Calculated properties

At the r²SCAN0 level, tetragonal perovskite O3PbTi shows a calculated bandgap energy of 3.92 eV.

In the lab, MgO3Zn2 (alloy, P63mc) shows a band gap of 3.99 eV (film, optical transmission). According to PBE0@PBE, MgO3Zn2 in C2/m (+1.5% biaxial strain in the (001) plane) has a calculated bandgap energy of 4.04 eV.

In the lab, NNb (Fm-3m) shows a band gap of 0 eV (δ, cubic, a metal, no gap). At the PBE+rVV10L level, rock-salt NNb shows a calculated bandgap energy of 0.00 eV.

At the DFT-LDA level, Sr2BiTaO6 in Pmm2 (at 4 GPa) shows a calculated bandgap energy of 1.52 eV.

At the r2SCAN meta-GGA level, CdTe4Zn3 in P3m1 (+1.2% biaxial strain in the (0001) plane) shows a calculated bandgap energy of 1.50 eV.

According to HSE03, O5TiW in I4mm (on the lattice of HfWO5) has a calculated bandgap energy of 1.55 eV.

Experiment gives unstrained AgNbO3 (phase not stated) a band gap of 2.7 eV. At the HSE06@PBE level, AgNbO3 in Pm-3m (on the lattice of NaNbO3) shows a calculated bandgap energy of 3.34 eV.

At the HSE06@PBE level, BeCdSSe in P3m1 shows a calculated bandgap energy of 2.00 eV.